First-principles data

Task: estimate the rVV10 result for GeScGaS4 [R3m].
Answer: ρ_calc 3.534 g/cc, average distance from each atom to its closest neighbor 2.493 Å, cell length a 3.673 Å, c 38.07 Å and ⟨dNN⟩ (Ga site, 3-fold coordination) 2.382 Å

Q: What does PBEsol give for Nb3Ir [Pm-3n]?
A: The ρ_calc is 11.74 g/cc, the average distance from each atom to its closest neighbor is 2.629 Å, the cell length a is 5.108 Å and the ⟨dNN⟩ (Ir site, 12-fold coordination) is 2.855 Å.
Experimentally, it has a density of 11.52 g/cm³ and a = 5.136 Å (Cr3Si type (A15)).

Task: estimate the PBEsol result for cubic Li3 Pt1 [Fm-3m].
Answer: ρ_calc 6.481 g/cc

Task: estimate the PBE result for rhombohedral Hf3 O1 [R-3c].
Answer: ρ_calc 13.25 g/cc, average distance from each atom to its closest neighbor 2.249 Å, cell length a 5.583 Å, c 15.36 Å and ⟨dNN⟩ (Hf site, 2-fold coordination) 2.249 Å

Task: estimate the PBE result for monoclinic Ge1 O8 Ti3 [C2/m].
Answer: ρ_calc 4.552 g/cc, average distance from each atom to its closest neighbor 1.936 Å, cell length a 9.208 Å, length of lattice vector b 5.923 Å, c 4.605 Å and cell angle beta (conventional cell) 90.14 degrees

Task: estimate the PBEsol result for orthorhombic Hf2 N4 Ta1 Ti1 [Cmmm].
Answer: ρ_calc 12.41 g/cc, average distance from each atom to its closest neighbor 2.196 Å, cell length a 6.253 Å, length of lattice vector b 8.821 Å, c 3.114 Å and ⟨dNN⟩ (Ta site, 6-fold coordination) 2.224 Å

Task: estimate the PBEsol result for tetragonal C3 Ta2 Ti1 [I4/mmm].
Answer: ρ_calc 11.57 g/cc, average distance from each atom to its closest neighbor 2.165 Å, cell length a 3.114 Å, c 13.19 Å and ⟨dNN⟩ (Ti site, 6-fold coordination) 2.194 Å

Q: What does PBEsol give for hexagonal As1 Cl2 Sr2 Tl1 [P-6m2]?
A: The ρ_calc is 4.678 g/cc, the average distance from each atom to its closest neighbor is 3.094 Å, the cell length a is 4.207 Å, the c is 12.17 Å and the ⟨dNN⟩ (Tl site, 6-fold coordination) is 3.434 Å.

Q: What does r2SCAN give for orthorhombic HZO [Pban]?
A: The ρ_calc is 8.304 g/cc, the average distance from each atom to its closest neighbor is 2.050 Å, the cell length a is 5.069 Å, the length of lattice vector b is 5.198 Å, the c is 5.065 Å and the smallest separation between any zirconium atom and another atom is 2.088 Å.

Task: estimate the r2SCAN result for Sc4GaN5 [Immm].
Answer: ρ_calc 4.815 g/cc, average distance from each atom to its closest neighbor 2.202 Å, cell length a 3.145 Å, length of lattice vector b 4.484 Å, c 15.63 Å and ⟨dNN⟩ (Ga site, 6-fold coordination) 2.196 Å

Task: estimate the PBEsol result for rhombohedral C1 N1 Nb1 Ti1 [R3m].
Answer: ρ_calc 6.787 g/cc, average distance from each atom to its closest neighbor 2.147 Å, cell length a 3.061 Å, c 15.09 Å and ⟨dNN⟩ (Ti site, 6-fold coordination) 2.146 Å

Task: estimate the PBEsol result for tetragonal Hf1 O6 Pb1 Ti2 [P4/mmm].
Answer: ρ_calc 8.441 g/cc, average distance from each atom to its closest neighbor 2.073 Å, cell length a 3.735 Å, c 8.144 Å and ⟨dNN⟩ (Hf site, 12-fold coordination) 2.466 Å

Q: What does PBEsol give for Heusler MnFe2Al [Fm-3m] (+0.8% uniaxial strain parallel to [110]) (remark: not the ground state)?
A: The ρ_calc is 7.287 g/cc, the average distance from each atom to its closest neighbor is 2.422 Å, the shortest Mn–neighbor distance in the first coordination shell is 2.422 Å, the longest Mn bond length in the first coordination shell is 2.436 Å and the ⟨ε⊥⟩ is -0.175 %.

Q: What does PBEsol give for T′-phase samarium cuprate?
A: The ρ_calc is 8.085 g/cc, the average distance from each atom to its closest neighbor is 2.134 Å, the cell length a is 3.869 Å, the c is 11.75 Å and the ⟨dNN⟩ (Sm site, 8-fold coordination) is 2.438 Å.
Experiment gives it a = 3.909 Å (T', single crystal).

Q: What does PBEsol give for cubic Mg1 Nb3 [Pm-3n] (biaxially strained by +2% in the (001) plane)?
A: The ρ_calc is 6.958 g/cc, the average distance from each atom to its closest neighbor is 2.625 Å, the shortest Nb–neighbor distance in the first coordination shell is 2.525 Å, the longest Nb bond length in the first coordination shell is 3.270 Å and the strain along the (001) plane normal is -2.601 %.

Q: What does r2SCAN give for PdAu [Imma]?
A: The ρ_calc is 15.54 g/cc, the average distance from each atom to its closest neighbor is 2.838 Å, the cell length a is 5.695 Å, the length of lattice vector b is 8.026 Å and the c is 5.676 Å.

Task: estimate the PBE result for orthorhombic tungsten trisulfide [Cmce].
Answer: ρ_calc 4.051 g/cc, average distance from each atom to its closest neighbor 2.230 Å, cell length a 8.305 Å, length of lattice vector b 13.44 Å, c 8.227 Å and mean first-shell distance ⟨R⟩ for the S site 2.287 Å

Q: What does PBEsol give for monoclinic Fe4 Mn1 Pd5 [P2/m]?
A: The ρ_calc is 10.04 g/cc, the average distance from each atom to its closest neighbor is 2.626 Å, the cell length a is 6.521 Å, the length of lattice vector b is 2.704 Å, the c is 7.848 Å and the cell angle beta (conventional cell) is 104.4 degrees.

Q: What does PBEsol give for trigonal Mg1 O2 Zn1 [P3m1]?
A: The ρ_calc is 4.273 g/cc, the average distance from each atom to its closest neighbor is 1.971 Å, the cell length a is 3.265 Å, the c is 5.124 Å and the ⟨dNN⟩ (Mg site, 4-fold coordination) is 1.970 Å.

Task: estimate the PBEsol result for Ca3BiCl3 [Pm-3m].
Answer: ρ_calc 3.459 g/cc, average distance from each atom to its closest neighbor 2.968 Å, cell length a 5.935 Å and ⟨dNN⟩ (Bi site, 6-fold coordination) 2.968 Å

Q: What does r2SCAN give for monoclinic Ge1 Si3 Zr2 [C2]?
A: The ρ_calc is 5.540 g/cc, the average distance from each atom to its closest neighbor is 2.673 Å, the cell length a is 5.144 Å, the length of lattice vector b is 8.770 Å, the c is 5.186 Å and the cell angle beta (conventional cell) is 119.6 degrees.

Q: What does LDA give for Pd2GeSi [P21]?
A: The ρ_calc is 8.884 g/cc, the average distance from each atom to its closest neighbor is 2.464 Å, the cell length a is 4.936 Å, the length of lattice vector b is 4.673 Å, the c is 5.119 Å and the cell angle beta (conventional cell) is 96.89 degrees.

Task: estimate the rev-vdW-DF2 result for trigonal Re4 Se1 Te7 [P3m1].
Answer: ρ_calc 9.422 g/cc, average distance from each atom to its closest neighbor 2.675 Å, cell length a 3.631 Å, c 26.50 Å and ⟨dNN⟩ (Re site, 6-fold coordination) 2.682 Å

Task: estimate the PBE result for InAl3O6 [Cm].
Answer: ρ_calc 4.527 g/cc, average distance from each atom to its closest neighbor 1.854 Å, cell length a 12.13 Å, length of lattice vector b 3.029 Å, c 6.037 Å and cell angle beta (conventional cell) 105.1 degrees

Q: What does PBEsol give for tetragonal Bi1 O6 Sc1 Sr2 [P4/mmm]?
A: The ρ_calc is 6.210 g/cc, the average distance from each atom to its closest neighbor is 2.187 Å, the cell length a is 4.132 Å, the c is 8.227 Å and the ⟨dNN⟩ (Bi site, 6-fold coordination) is 2.054 Å.

Task: estimate the PBEsol result for rock-salt TlBr [Fm-3m] (-1.2% uniaxial strain along [001]).
Answer: ρ_calc 6.752 g/cc, average distance from each atom to its closest neighbor 3.240 Å, shortest Tl–neighbor distance in the first coordination shell 3.240 Å, longest Tl bond length in the first coordination shell 3.285 Å and ⟨ε⊥⟩ 0.158 %
Experimentally, unstrained TlBr (Pm-3m) has a density of 7.45 g/cm³ (298 K).

Task: estimate the LDA result for TaNbMo2C2 [P3m1] (P3m1 order with 10% unlike pairs).
Answer: ρ_calc 10.58 g/cc, average distance from each atom to its closest neighbor 2.125 Å, cell length a 3.062 Å and c 18.93 Å

Q: What does PBEsol give for rhombohedral In1 N2 Y1 [R3m]?
A: The ρ_calc is 5.767 g/cc, the average distance from each atom to its closest neighbor is 2.186 Å, the cell length a is 3.626 Å, the c is 17.59 Å and the ⟨dNN⟩ (Y site, 4-fold coordination) is 2.228 Å.

Q: What does PBE+D3(BJ) give for hexagonal Re1 S4 Ta1 [P-6m2]?
A: The ρ_calc is 7.678 g/cc, the average distance from each atom to its closest neighbor is 2.425 Å, the cell length a is 3.260 Å, the c is 11.64 Å and the ⟨dNN⟩ (Re site, 6-fold coordination) is 2.393 Å.

Q: What does PBEsol give for orthorhombic hafnium oxide [Pbca]?
A: The ρ_calc is 9.090 g/cc, the average distance from each atom to its closest neighbor is 2.036 Å, the cell length a is 5.490 Å, the length of lattice vector b is 9.804 Å, the c is 5.716 Å and the ⟨dNN⟩ (Hf site, 6-fold coordination) is 2.075 Å.
In the lab, HfO2 (Pbca) shows a = 5.06, b = 10.017, c = 5.228 Å (diffraction, on the paper's own axes). In the lab, HfO2 (phase not stated) shows a density of 10 g/cm³.

Q: What does LDA give for rhombohedral Al5 As2 P2 Sb1 [R3m]?
A: The ρ_calc is 3.431 g/cc, the average distance from each atom to its closest neighbor is 2.416 Å, the cell length a is 3.998 Å, the c is 49.12 Å and the ⟨dNN⟩ (Al site, 4-fold coordination) is 2.454 Å.

Task: estimate the PBE result for tetragonal germanium dioxide [P4_32_12].
Answer: ρ_calc 3.671 g/cc, average distance from each atom to its closest neighbor 1.765 Å, cell length a 5.092 Å, c 7.300 Å and ⟨dNN⟩ (Ge site, 4-fold coordination) 1.767 Å
In experiments on it, a = 4.99, c = 7.06 Å (α-cristobalite type). In experiments on GeO2 (tetragonal, P42/mnm), the density is 6.28 g/cm³ (single crystal).